a (001)-oriented rock salt PbS surface (11.7-Å-thick slab) was studied in DFT (PBE), where its calculated minimum direct band gap equals 1.218 eV. In the lab, bulk PbS (rocksalt, Fm-3m) shows a smallest direct gap of 0.41 eV (300 K, direct).
Within HSE06@PBE, a (001)-oriented B1 YN surface (9.8-Å-thick slab) is found to have a calculated minimum direct band gap of 1.404 eV. Experiment gives bulk YN (Fm-3m) a smallest direct gap of 1.45 eV (powder, optical absorption edge).
Within HSE06@PBE, YNbO$_4$ [P2$_1$] is found to have a calculated minimum direct band gap of 4.869 eV. Experimentally, YNbO4 (C2/c) has an optical gap of 4.4 eV (at an unstated temperature, from Tauc plots of transmittance, on a single crystal).
Within DFT (PBE), a (110)-oriented ordered Ge$_{0.5}$Si$_{0.5}$O$_2$ surface [I4$_1$md] (8.6-Å-thick slab) is found to have a calculated minimum direct band gap of 2.998 eV.
A film, in (001) orientation, of TiO$_2$ (thickness: approx. 9 Å) was studied in DFT (PBEsol), where its calculated minimum direct band gap equals 2.807 eV.
a (11$\bar{2}$0)-oriented CuPt-ordered GaP$_{0.5}$As$_{0.5}$ surface [R3m] (8.0-Å-thick slab) was studied in HSE06@PBE, where its calculated minimum direct band gap equals 1.535 eV. Experiment gives GaP0.5As0.5 (alloy, F-43m) a smallest direct gap of 2.04 eV (polycrystal, 1e+17 carriers per cm³, 300 K, electroreflectance).
Within optB88-vdW, a (010)-oriented ordered Ga$_{0.75}$Al$_{0.25}$As$_{0.5}$P$_{0.5}$ surface [Cm] (9.8-Å-thick slab) is found to have a calculated minimum direct band gap of 1.220 eV.
a (100)-oriented BAl$_2$As$_2$Sb surface [Imm2] (5.8-Å-thick slab) was studied in TPSS (remark: doubtful: the gap is so narrow that the bands may be crossed or inverted), where its calculated minimum direct band gap equals 0.269 eV.